Q: What does PET-OMat-S (machine-learned potential) give for LaFeO₃ (lanthanum ferrite) (Pnma) (+2.25% biaxial strain in the (010) plane, other dimensions held)?
A: The E_strain is 13.42 meV/atom and the average in-plane stress (σxx + σyy)/2 (tensile > 0) is 7.220 GPa.

Task: estimate the PBE result for chalcopyrite copper gallium sulfide.
Answer: unit-cell parameter a 5.373 Å, unit-cell parameter c 10.63 Å, mass per unit volume 4.270 g/cc, mean nearest-neighbor separation 2.316 Å and shortest distance between copper and a neighbouring atom 2.314 Å
Experimentally, CuGaS2 (I-42d) has a = 5.36, c = 10.49 Å (chalcopyrite, 298 K) and a density of 4.29 g/cm³ (chalcopyrite).

Task: estimate the CHGNet 0.3.0 (machine-learned potential) result for vacancy-ordered double perovskite Cs2PtCl6 (Fm-3m) (+0.75% biaxial strain in the (001) plane).
Answer: atomic volume 31.9 Å3/atom
As measured, unstrained Cs2PtCl6 (Fm-3m) has a volume of 29.35 Å³/atom (diffraction).

Q: What does PBE give for BVC₂ (R3m)?
A: The density of states within about 0.2 eV of the Fermi energy is 0.095 states/eV per atom.

Q: What does MACE-MPA-0 (machine-learned potential) give for cubic cesium cadmium bromide?
A: The compression modulus is 23 GPa.

Task: estimate the HSE06@PBE result for CdLu₂S₄ (Fd3̄m).
Answer: calculated band gap 2.09 eV
When it is measured, the band gap is 2.5 eV (powder, 300 K, optical).

Q: What does r2SCAN give for AlInO₃ (R3c)?
A: The electron band mass is 0.31 m_0.

Task: estimate the PBE result for AlCoTa (Cmmm) (at 1.5 GPa).
Answer: density of states within about 0.2 eV of the Fermi energy 0.811 states/eV per atom

Task: estimate the r2SCAN result for VFe₄Li₇O₁₂ (C2).
Answer: largest on-site spin moment 4.060 Bohr magnetons

Task: estimate the PBE result for ZrTi3O8 (Cm) (-3% biaxial strain in the (100) plane, other dimensions held).
Answer: electron band mass 1.73 m_0

Task: estimate the HSE03 result for KNaNb2O6 (R3m) (+2.4% shear strain between [0001] and [1-100]).
Answer: calculated Eg^dir 3.414 eV

Task: estimate the PBEsol result for VZrSiGe (Pmm2) (remark: doubtful: it includes the strain energy of another functional's geometry).
Answer: formation energy -0.44 eV per atom

Task: estimate the PBE result for Ni₂MnCo₂Fe₅ (P4/mmm).
Answer: net magnetization 1.88 μB/atom

Task: estimate the PBE result for GeSiO₄ (Cmmm).
Answer: atomic volume 8.9 Å3/atom

Q: What does r2SCAN give for a nanosheet of SnSiSSe₃ (on the lattice of SnGeSSe3)?
A: The mean nearest-neighbor separation is 2.496 Å, the separation of the outermost nuclei along the surface normal is 3.040 Å and the mean distance between the silicon site and the 6 closest atoms is 2.488 Å.

Task: estimate the PBEsol+D3(BJ) result for MgSiAs₂ (magnesium silicon arsenide) (Pna2₁).
Answer: harmonic average of the effective mass of holes over crystal directions 0.248 m_0

Task: estimate the PBEsol result for BaSb₂ (P2₁/m) (+2.4% uniaxial strain along [001]) (remark: doubtful).
Answer: density of states within about 0.2 eV of the Fermi energy 0.161 states/eV per atom

Task: estimate the GW (G0W0 from PBEsol) result for Al3PAs2 (I-4m2).
Answer: calculated Eg^dir 2.456 eV

Q: What does r2SCAN give for ZrTiO4 (I-4m2) (+2% biaxial strain in the (001) plane)?
A: The harmonic average of the effective mass of holes over crystal directions is 2.364 m_0, the E_strain is 8.731 meV/atom and the average in-plane stress (σxx + σyy)/2 (tensile > 0) is 5.436 GPa.

Task: estimate the LDA result for a sheet of TiVTe4.
Answer: density of states within about 0.2 eV of the Fermi energy 0.646 states/eV per atom, spin polarisation of the electronic states near the Fermi level 30.00 % and largest on-site spin moment 1.117 Bohr magnetons

Task: estimate the PET-OMAD-S (machine-learned potential) result for NbTa₂N₃ (Imm2) (Imm2 order with 50% unlike pairs).
Answer: formation energy -1.36 eV per atom

Q: What does PBEsol give for half-Heusler PdScSb?
A: The calculated band gap is 0.29 eV.
In the lab, it shows a band gap of 0.23 eV.

Q: What does PBEsol give for RuO₂ (ruthenium dioxide) (P4₂/mnm) (+2.4% biaxial strain in the (001) plane)?
A: The density of states within about 0.2 eV of the Fermi energy is 0.697 states/eV per atom, the E_strain is 13.95 meV/atom and the average in-plane stress (σxx + σyy)/2 (tensile > 0) is 8.802 GPa.

Task: estimate the PBEsol result for TiSiC2 (P3m1).
Answer: mass per unit volume 3.573 g/cc, mean nearest-neighbor separation 1.931 Å, unit-cell parameter a 3.191 Å, unit-cell parameter c 15.81 Å and mean distance between the titanium site and the 4 closest atoms 2.002 Å